Simulation summary

NaCl-type zirconium monoboride by r2SCAN meta-GGA => ΔE vs. competing phases 360 meV per atom, electronic DOS g(E<sub>F</sub>) 0.55 per eV per atom
ErNiSb (space group No. 194) by r2SCAN meta-GGA => average volume per atom 20.4 Å³ per atom [experiment: ErNiSb (F-43m): volume 20.55 Å³/atom (diffraction)]
PtTe (0001) (space group No. 166) by RPBE => adsorption energy of OH calculated with the RPBE functional 1.03 eV, adsorption energy of OOH calculated with the RPBE functional 4.31 eV, OH adsorption energy minus OOH adsorption energy using the RPBE functional -3.281 eV
Ge<sub>3</sub>TeS<sub>2</sub> (11-20) (space group No. 156) by band alignment in G0W0 (on r2SCAN's bands) (remark: a learned potential puts a cut that couldn't be used 0.12 J/m² lower) => IP (G0W0) 5.15 eV, electron affinity χ at the G_0W_0 level 4.43 eV, G0W0 driving force for photocatalytic hydrogen evolution at pH 7 -0.40 eV, G0W0 driving force for oxygen evolution at pH 7 -0.11 eV, limiting driving force for water splitting at pH 7 on the most stable surface (G0W0) -0.40 eV
ZrTi<sub>2</sub>S (space group No. 63) by r2SCAN meta-GGA => incompressibility 145 GPa
Sc<sub>3</sub>Co<sub>2</sub>Si<sub>3</sub> (space group No. 63) by r2SCAN meta-GGA (remark: the magnetic order is undecided) => maximum magnetic moment on an individual atom 0.85 Bohr magnetons, μ_0M_s 0.00 T, spin polarization ratio at the Fermi energy (absolute value) 0.00 %, lowest energy among non-FM spin configurations, referenced to FM -4 meV per magnetic atom
Pt<sub>2</sub>Sn (space group No. 139) by r2SCAN meta-GGA => incompressibility 170 GPa
AlAsO3 (space group R-3) by the study of doping limits (r2SCAN+rVV10, against HSE06's band edges) => n-type doping limit (E<sub>CBM</sub> − E<sub>F</sub>) 1.45 eV, E<sub>F</sub> − E<sub>V</sub> at the p-type doping limit 0.50 eV, lower of the two doping limits, each measured into the gap from its band edge 0.50 eV
Y<sub>2</sub>Rh<sub>2</sub>In (space group No. 127) by r2SCAN meta-GGA => net magnetization 0.00 μ_B/atom
copper manganese arsenide (MnCuAs) (space group No. 62), Be<sub>i</sub> center by r2SCAN meta-GGA (remark: may include the filling of a band) => binding energy for single-Be insertion -2.29 eV
Ag<sub>16</sub>PtSn<sub>7</sub>Se<sub>16</sub>S<sub>8</sub> (space group No. 6) by HSE06 hybrid DFT => calculated bandgap energy 0.53 eV
Fe<sub>4</sub>CoGe<sub>2</sub> (space group No. 166) by r2SCAN meta-GGA => maximum magnetic moment on an individual atom 2.74 Bohr magnetons, μ_0M_s 1.53 T, spin polarization ratio at the Fermi energy (absolute value) 32 %, lowest energy among non-FM spin configurations, referenced to FM 23 meV per magnetic atom
ZrGaAl<sub>2</sub> (space group No. 139) by r2SCAN meta-GGA => E<sub>form</sub> -0.52 eV atom⁻¹
Zn2MnTa2O8 (space group C2/c), (100) surface by r2SCAN+rVV10 => semi-local DFT electron affinity (EA) 1.89 eV, VBM depth below vacuum (semi-local functional) 4.35 eV
V<sub>6</sub>Si<sub>5</sub> (001) (space group No. 72) by r2SCAN meta-GGA => surface formation energy 2.25 J/m2
Ag<sub>8</sub>Cu<sub>8</sub>Hg<sub>8</sub>FeGe<sub>7</sub>S<sub>32</sub> (space group No. 82) by r2SCAN meta-GGA => net magnetization 0.06 μ_B/atom
ScPtSn (space group No. 190) by r2SCAN+rVV10 => elongation of the equilibrium morphology 1, ECS flatness 1.19, average surface energy of the equilibrium crystal shape 1.47 J/m2, formation energy of a 5 nm nanoparticle -0.873 eV atom⁻¹, sphericity of the Wulff shape 0.95
Nb<sub>3</sub>Ge<sub>2</sub> (space group No. 127), Ni<sub>i</sub> center by r2SCAN meta-GGA => binding energy for single-Ni insertion -1.14 eV, effective volume of one added nickel atom 10.7 Å³, change in the cell's net magnetic moment due to a single nickel interstitial 0.00 Bohr magnetons
Ca<sub>2</sub>MgAsN (10-1) (space group No. 11) by r2SCAN meta-GGA => surface formation energy 0.83 J/m2
Sc<sub>2</sub>SbS (101) (space group No. 62) by r2SCAN meta-GGA => surface formation energy 0.95 J/m2
TmPt<sub>2</sub>Cu (111) (space group No. 123) by RPBE => ΔE_O (RPBE) 0.25 eV, adsorption energy of CO calculated with the RPBE functional -1.08 eV, ΔE_O* − ΔE_CO* from RPBE 1.335 eV
Ba<sub>3</sub>Ta<sub>4</sub>O<sub>12</sub> (space group No. 229) by r2SCAN meta-GGA => incompressibility 204 GPa
La2CdSe4 (space group Fd-3m), neutral Se vacancy, Se-rich by r2SCAN+rVV10 => defect formation enthalpy ΔH<sub>f</sub> 2.90 eV
ordered Ba<sub>0.25</sub>Ca<sub>1.75</sub>Hf<sub>3</sub>O<sub>8</sub> (space group No. 8) by r2SCAN meta-GGA => incompressibility 121 GPa
LiLuS<sub>2</sub> (space group No. 166) by HSE06 hybrid DFT => calculated bandgap energy 2.93 eV
NiGa<sub>8</sub>Sn<sub>7</sub>F<sub>40</sub> (space group No. 1) by r2SCAN meta-GGA => ρ 4.82 g/cc, ΔE vs. competing phases 30 meV per atom, E<sub>coh</sub> per atom 4.18 eV atom⁻¹
NaZn<sub>2</sub>F<sub>6</sub> (space group No. 162) by r2SCAN meta-GGA => average volume per atom 12.7 Å³ per atom
MgHg<sub>2</sub>Te<sub>2</sub>S (space group No. 36) by r2SCAN+rVV10 => average volume per atom 30.5 Å³ per atom
Zr3TaC2N2 (space group R-3m), (01-18) surface by r2SCAN meta-GGA (remark: on (01−18), O next to Zr, H to C and Zr) => E<sub>a</sub>(H<sub>2</sub>O* dissociation, r2SCAN) 0.28 eV, E<sub>TS</sub>(H<sub>2</sub>O dissociation, r²SCAN) -0.491 eV
CaPdPb (space group Pnma), (210) surface by RPBE => adsorption energy of CO calculated with the RPBE functional -0.81 eV
KCu<sub>9</sub>Si<sub>4</sub> (001) (space group No. 140) by RPBE => ΔE_H (RPBE) -0.10 eV, adsorption energy of OH calculated with the RPBE functional -0.02 eV, ΔE_H* − ΔE_OH* from RPBE -0.08 eV
hexagonal Mn<sub>3</sub>Ge (30-31) (space group No. 194) by r2SCAN meta-GGA => surface formation energy 1.31 J/m2